Simulation summary

A Sn-on-Sc substitution (Sn_Sc) (site 2 of 4) in Y2Sc4InN7 (space group No. 107) (dopant: Sn, 12.5%) was studied in DFT (PBEsol), where its cell parameter a equals 3.282 Å, its lattice parameter c equals 32.52 Å, its average nearest-neighbor distance at the 6-coordinate dopant site equals 2.350 Å and its relative variation of the volume per atom equals 1.091 %.
Within DFT-LDA, ilmenite magnesium metastannate(11-20) (film 10.7 angstroms in thickness) is found to have an ionization potential of 7.08 eV.
Within DFT (PBEsol), HfMoSi(100) (space group No. 62) (film 13.8 angstroms in thickness) is found to have a surface energy of 3.17 J m-2.
Within PBE+D3(BJ), a sheet of NbWS2Se2 (space group Cm) (1 layer) is found to have a nearest-neighbor distance averaged over all atoms of 2.474 Å, a separation of the outermost nuclei along the surface normal of 3.411 Å, a cell parameter a of 3.298 Å and a unit-cell parameter b of 5.721 Å.
Ta substituting for Sr in SrGa2 (space group P6/mmm) (1 in 8) was studied in SCAN, where its average DOS within approximately ±0.4 eV of the Fermi level equals 0.410 states/eV per atom.
Within DFT (PBEsol), TaNbB2(010) (space group No. 38) (film 6.5 angstroms in thickness) is found to have an average DOS within approximately ±0.2 eV of the Fermi level of 0.660 states/eV per atom.
A 2D form of W2SeTe3 was studied in r2SCAN meta-GGA (remark: doubtful), where its ionization potential equals 4.61 eV.
TiSiC2(10-10) (space group No. 186) (film 11.2 angstroms in thickness) was studied in DFT (PBEsol), where its electron affinity (EA) equals 4.40 eV.
B20 RuGe(001) (film 4.8 angstroms in thickness) was studied in DFT (PBE) (remark: doubtful: it includes the strain energy of another functional's geometry), where its surface energy equals 1.19 J m-2.
Within DFT (PBEsol), B8N4AsP3 (space group R3m) is found to have a density of 3.602 g/cm^3, a nearest-neighbor distance averaged over all atoms of 1.688 Å, a cell parameter a of 5.838 Å, a lattice parameter c of 14.54 Å, an average distance d_avg from P to the 4 nearest atoms of 1.884 Å and an average distance d_avg from As to the 4 nearest atoms of 1.939 Å.
Mo2CuAl5 (space group No. 123) was studied in DFT (PBEsol), where its average DOS within approximately ±0.4 eV of the Fermi level equals 0.181 states/eV per atom.
Within revPBE, VSi(010) (space group No. 38) (film 9.0 angstroms in thickness) (remark: doubtful: it includes the strain energy of another functional's geometry) is found to have a surface energy of 1.95 J m-2.
Within DFT (PBEsol), Si3GeC2(010) (space group No. 9) (film 15.1 angstroms in thickness) is found to have a nearest-neighbor distance averaged over all atoms of 1.958 Å, a distance between the top and bottom atomic planes of the slab of 14.59 Å and a minimum atomic pair distance r_min of 1.783 Å.
Within DFT (PBE), AlB3N4 (space group No. 215) (remark: doubtful: it includes the strain energy of another functional's geometry) is found to have an energy of mixing ΔE_mix (reference states: BN and AlN, both in space group F-43m) of 298.3 meV atom⁻¹.
A neutral Se vacancy in PdSeS (space group P21/c) (24-atom cell, from the pure elements) was studied in DFT (PBEsol), where its formation energy equals 1.65 eV.
Within TPSS, an Au-on-Ag substitution (Au_Ag) in AgMg2GaS4 (space group No. 31) (substitution level 1/4) (remark: doubtful: it includes the strain energy of another functional's geometry) is found to have a substitutional energy of 0.73 eV.
Neutral interstitial N (N_i) in GaInN2 (space group No. 156) (supercell size: 36 atoms) was studied in HSE03 (remark: doubtful: the moment doesn't fit the electron count, so bands are partly filled on this k-mesh), where its calculated widest gap in the density of states around E_F equals 0.282 eV, its calculated E_LUMO − E_HOMO equals 0.000 eV, its total spin magnetic moment of the cell equals 1.214 μB and its maximum atom-resolved spin moment equals 0.299 μB. Experiment gives In0.5Ga0.5N (alloy, wurtzite, P63mc) a band gap of 1.75 eV (film, 295 K, optical absorption).
Within MACE-MPA-0 (machine-learned potential), TiVSi4 (space group No. 22) is found to have a lowest optical phonon frequency at Γ (imaginary shown as negative) of 187.8 cm⁻¹.
Within PET-OMAD-S (machine-learned potential), neutral interstitial Cs (Cs_i) in Cs2HgGeCl6 (space group No. 38) (30-atom simulation cell, with respect to the elemental phases) is found to have a formation energy of -0.89 eV.
Within PET-OMat-S (machine-learned potential), Cs3RbAu7Sn2 (space group No. 160) is found to have a B_0 of 32 GPa.
SrCaZr2Nb4O16 (space group C2) was studied in DFT (PBE), where its atomic volume equals 12.3 Å³ per atom.
Within r2SCAN meta-GGA, MgCd2O3 (space group No. 8) is found to have a density of 5.577 g/cm^3, a nearest-neighbor distance averaged over all atoms of 2.078 Å and an average distance d_avg from Cd to the 4 nearest atoms of 2.177 Å.
Within DFT (PBEsol), NaCl-type cerium monotelluride(001) (film 12.5 angstroms in thickness) is found to have an E_vac − E_F of 3.12 eV.
Within DFT (PBEsol), Fe substituting for W (site 1 of 2) in W3MoSi8 (space group Cmmm) (1 in 9) is found to have an average DOS within approximately ±0.4 eV of the Fermi level of 0.150 states/eV per atom, a spin polarization near E_F of 3.03 %, a total spin magnetic moment of the cell of 1.739 μB and a maximum atom-resolved spin moment of 1.373 μB.